First-principles data

Crystal  Space group  measured  Method  Remark  Volume [Å³ per atom]
ScAlGa6O12  P1  -  r2SCAN meta-GGA  -  10.7
zinc blende indium monophosphide  No. 216  volume = 25.03 Å³/atom (diffraction)  DFT (PBE)  -  26.4
KSbSe₂  No. 13  KSbSe2 (P-1): volume = 30.48 Å³/atom (diffraction)  PET-OMat-S+D3(BJ) (machine-learned potential)  -  31.4
BaSrHf₂O₆  No. 123  -  DFT (PBE)  -  14.5
Ni (nickel)  No. 225  volume = 10.94 Å³/atom (293 K, diffraction)  DFT (PBEsol)  -  10.4
InN (indium mononitride)  No. 216  InN (P63mc): volume = 15.39 Å³/atom (diffraction)  DFT (PBEsol)  -  15.5
ordered Si₀.₆₂₅Ge₀.₃₇₅  No. 215  -  r²SCAN+rVV10  -  21.0
NdCo₂Ge₂  No. 139  -  PET-OMat-S (machine-learned potential)  not the ground state  16.7
LiLaIn3Ga3  P-4m2  -  r2SCAN meta-GGA  -  22.1
ordered Sn₀.₁₂₅Ge₀.₈₇₅  No. 215  -  DFT (PBE)  -  25.4
AlIn₂Ga₃Sb₆  No. 157  -  DFT (PBEsol)  -  30.6
HfVSe₄  No. 10  -  PBE+D3(BJ)  -  21.4
RuCuAl4  I422  -  PET-MAD-S 1.6 (machine-learned potential)  -  16.2
SnGe  F-43m  -  PET-OMat-S (machine-learned potential)  -  30.0
La₂SnS₅  No. 55  -  DFT (PBE)  -  22.8
Cd₂ZnO₃  No. 164  -  MACE-MPA-0 (machine-learned potential)  -  12.4
orthorhombic stannous selenide  No. 62  SnSe (Fm-3m): volume = 27.27 Å³/atom (diffraction)  rev-vdW-DF2  -  27.5
Nb₃S₄  No. 176  -  r2SCAN meta-GGA  -  19.5
Mo₃Al  No. 71  -  SevenNet-l3i5 (machine-learned potential)  -  15.6
Ba₂ReGeO₆  No. 164  -  SevenNet-0 (machine-learned potential)  -  14.9
CaMgGe₄O₁₀  No. 1  -  rigid-ion Morse (force field)  -  11.3
Si₆GeC₃Sn₂  No. 1  -  DFT (PBEsol)  -  17.3
VW₂Ge₆  No. 12  -  MACE-MPA-0 (machine-learned potential)  -  15.2
MnFeTa₂O₈  No. 8  -  DFT (PBE)  -  13.0